{"compound": "ScLuAl2O6", "space_group": "I-42m", "method": "r2SCAN", "remark": "doubtful: it includes the strain energy of another functional's geometry", "ΔHf [eV atom⁻¹]": -3.54}
{"compound": "Au8 O3 S1", "space_group": "P-42m", "system": "+1.6% biaxial strain parallel to (001)", "method": "PBEsol", "average volume per atom [A^3/atom]": 18.7}
{"compound": "Na1 Si1", "space_group": "C2/c", "method": "PBEsol", "remark": "doubtful", "electron effective mass [m_0]": 0.33}
{"compound": "SbB4As5", "space_group": "R3m", "method": "SevenNet-l3i5 (machine-learned potential)", "min. optical phonon freq. at Γ (imag. as negative) [cm⁻¹]": 37.29}
{"compound": "cubic SrTiO3", "space_group": "Pm-3m", "system": "+2% biaxial strain in the (001) plane", "method": "r2SCAN", "average volume per atom [A^3/atom]": 12.3, "experiment": "unstrained SrTiO3 (Pm-3m): volume 11.91 Å³/atom (diffraction)"}
{"compound": "Au1 Th1", "space_group": "Cmcm", "system": "lattice fixed to that of ThRh", "method": "r2SCAN", "mean density of states in a window of roughly ±0.2 eV centred on EF [states/eV per atom]": 0.824, "average electron speed at the Fermi level [10⁵ m/s]": 4.430, "modulus of rigidity (Hill average) [GPa]": 21.20, "Young's modulus (Voigt–Reuss–Hill average) [GPa]": 60.57, "Poisson's ratio from the Hill-averaged bulk and shear moduli": 0.428, "isotropic aggregate VP [km s⁻¹]": 3.318}
{"compound": "Mg1 O2 Zn1", "space_group": "P3m1", "method": "LDA", "elastic tensor component C33 [GPa]": 185.0, "elastic tensor component C44 [GPa]": 44.61, "Poisson's ratio from the Hill-averaged bulk and shear moduli": 0.361, "isotropic aggregate VP [km s⁻¹]": 6.825, "polycrystalline transverse sound velocity [km s⁻¹]": 3.186, "θD from the mean sound velocity [K]": 473.7}
{"compound": "SrTi2SnO6", "space_group": "P4/mmm", "method": "PBEsol", "remark": "doubtful", "electron effective mass [m_0]": 0.59}